Calculated properties

crystal	symmetry	case	functional	result	expt.
Ba4H4SSe	Cmmm	-	vdW-DF3-opt2	mean atomic volume 23 Å^3/atom	-
Ag2GaS4Sc	I-4	-	DFT-LDA	compression modulus 78 GPa	-
PSb3Si4Ta2V2	I4mm	-	LAK	calculated band gap Eg 0.0 eV	-
Ca2LaBiO6	R-3	-	HSE06 hybrid DFT	mean atomic volume 15 Å^3/atom	-
BO3PSr3	P63/mmc	-	r2SCAN meta-GGA	cell length a 5.262 Å; unit cell dimension c 12.74 Å; mass density 3.833 g/cm^3; average distance from each atom to its closest neighbor 2.047 Å	a = 5.259, c = 12.706 Å (diffraction)
AuPt	P4/nmm	-	MS2	mean atomic volume 16 Å^3/atom	-
half-Heusler ErPdSb	-	-	LDA+U	largest atomic spin magnetic moment 2.973 μ_B	-
BrClP2Sr4	P2/m	-	r2SCAN meta-GGA	mean atomic volume 31 Å^3/atom	-
B7N4As3	I-4m2	-	PET-OMat-S (machine-learned potential)	GH 151.4 GPa; Hill-averaged Young's modulus 368.8 GPa; single-crystal elastic constant C11 401.2 GPa; single-crystal elastic constant C12 92.46 GPa; single-crystal elastic constant C13 140.8 GPa; single-crystal elastic constant C33 417.1 GPa	-
CrCuNiS4	I222	-	r²SCAN+rVV10	E_form -0.5 eV per atom	-
AsBiLi2O6	C2	-	SevenNet-0 (machine-learned potential)	E_form -1.4 eV per atom	-
Ca3S4Sb2Te2	R-3m	(0001) plane strained biaxially by -0.75%	rVV10	calculated band gap Eg 1.1 eV	-